Calculated properties

RbFeCl₃ (No. 194) / DFT (LDA) / net spin moment 0.80 μ_B/atom
rhombohedral germanium(II) telluride, at p = 3 GPa / SevenNet-l3i5 (machine-learned potential) / average volume per atom 26.0 A^3/atom; vs measured: GeTe (Fm-3m) at ambient pressure: volume = 26.81 Å³/atom (diffraction)
B₂AlAs₃ (No. 44) / DFT-r2SCAN / bulk modulus 111 GPa
AgBiOTe (No. 129), sheared by +1.12% between the [100] and [001] axes / DFT-PBE / calculated minimum direct band gap 0.547 eV
ordered Ta₀.₅Nb₀.₅N (No. 187), uniaxial strain ε = +2% along [0001] / DFT-r2SCAN / calculated bandgap 0.00 eV
inverse spinel Mg2SnO4 (Imma) / DFT-r2SCAN / average volume per atom 11.5 A^3/atom
Y5Ga2N7 (R3m) / DFT-PBEsol / calculated bandgap 0.84 eV
Au2In3Sn (R3m) / DFT-PBEsol / average volume per atom 23.7 A^3/atom
CaTiO₂S (No. 123) / DFT-r2SCAN / electron effective mass m* 0.48 m_e
γ-titanium monoaluminide (No. 123), biaxially strained by +2.4% in the (100) plane, cell otherwise fixed / MACE-MPA-0 (machine-learned potential) (remark: without LO-TO splitting) / highest phonon wavenumber at q = 0 (without LO–TO splitting) 236 cm⁻¹
GaPSe4 (I-4), -2.4% biaxial strain in the (001) plane / GLLB-SC / electron effective mass m* 0.76 m_e
Ga₂AlAsSb₂ (No. 156) / PET-OMat-S (machine-learned potential) / formation energy per atom -0.21 eV/atom
Sr₂FeVO₆ (No. 123) / DFT-PBEsol / N(E) within ~0.2 eV of EF 0.266 states/eV per atom / degree of spin polarisation around EF -32.81 % / highest spin moment of any atom 2.642 μB
Cu2PI (R-3m) / AM05 (remark: doubtful: it includes the strain energy of another functional's geometry) / formation energy per atom 0.17 eV/atom
LiBaP (P-62m), +2.4% biaxial strain in the (0001) plane / r²SCAN+SOC / ΔE vs. the undeformed cell 5.097 meV/atom / average in-plane stress (tensile positive) 1.267 GPa
CaCdF₄ (No. 65) / DFT-PBEsol / electron effective mass m* 0.56 m_e
PbHfNAs (P3m1) / rev-vdW-DF2 / N(E) within ~0.2 eV of EF 0.371 states/eV per atom / mean carrier speed at the Fermi energy 7.659 10⁵ m/s
Mo3TlN (Pm-3m), on the lattice of Ti3TlN / PET-OMat-S (machine-learned potential) / bulk modulus 208 GPa
GeGa₂Te₄ (No. 160), under biaxial strain of -0.8% in the (0001) plane / DFT (LDA) (remark: doubtful) / N(E) within ~0.2 eV of EF 0.228 states/eV per atom
SbAlSe₂Te (No. 160) / PET-OMAD-S+D3(BJ) (machine-learned potential) / formation energy per atom -0.36 eV/atom
GaAlO₃ (No. 161), under biaxial strain of -3% in the (0001) plane / GW (G₀W₀@PBE) / calculated minimum direct band gap 6.285 eV; vs measured: GaAlO3 (alloy, R-3c): band gap = 6.45 eV (film, XPS energy-loss onset)
trigonal caesium antimony bromide (No. 164) / DFT-r2SCAN (remark: without LO-TO splitting) / highest phonon wavenumber at q = 0 (without LO–TO splitting) 206 cm⁻¹; vs measured: highest zone-centre phonon = 210 cm⁻¹ (layered vacancy-ordered perovskite, powder, 300 K, Raman spectroscopy)
Ca2SnO4 (Pbam), -1.5% uniaxial strain along [001], other dimensions held / DFT-r2SCAN / ΔE vs. the undeformed cell 2.482 meV/atom / σ_uniaxial (tensile > 0) -4.144 GPa
ordered TiSe₀.₅S₀.₅ (No. 44), biaxially strained by +1.5% in the (100) plane, cell otherwise fixed / DFT-PBE / mean carrier speed at the Fermi energy 2.120 10⁵ m/s / ΔE vs. the undeformed cell 6.835 meV/atom / average in-plane stress (tensile positive) 4.528 GPa